Within DFT-PBEsol, rock-salt barium oxide is found to have a calculated direct band gap of 1.832 eV. In experiments on BaO (Fm-3m), the smallest direct gap is 3.98 eV (NaCl type, single crystal, 2 K, direct gap at X point).
BaPdO3 (#186) was studied in DFT (LDA), where its calculated direct band gap equals 1.653 eV.
Within DFT (LDA), ordered Mg0.25Cd0.75S0.25Te0.75 (#160) is found to have a calculated direct band gap of 0.475 eV.
RbLaIn2Cl6 (#146) ((10-10)-plane biaxial strain: +1.6%, cell clamped out of plane) was studied in r2SCANh, where its calculated direct band gap equals 4.683 eV.
B20 RuGe (#198) (biaxial ε∥ = +1.5%, (111) plane) was studied in B3PW91 (remark: doubtful), where its calculated direct band gap equals 1.074 eV. In the lab, unstrained RuGe (B20 cubic, P213) shows a band gap of 0.15 eV (ceramic, electrical resistivity).
Within hybrid DFT (HSE06), ordered NaMgP0.5As0.5 (#99) is found to have a calculated direct band gap of 2.101 eV.
Within r2SCAN+rVV10, GeSe (P3m1) (remark: doubtful: it relaxed to a cell whose proportions differ from the given one's by over 8%) is found to have a calculated direct band gap of 1.419 eV. Experimentally, GeSe (Pnma) has a smallest direct gap of 1.15 eV (single crystal, room-temperature absorption).
CdSnS2 (#12) (biaxial ε∥ = +1.2%, (001) plane) was studied in DFT (r2SCAN) (remark: doubtful: the gap is so narrow that the bands may be crossed or inverted), where its calculated direct band gap equals 0.859 eV.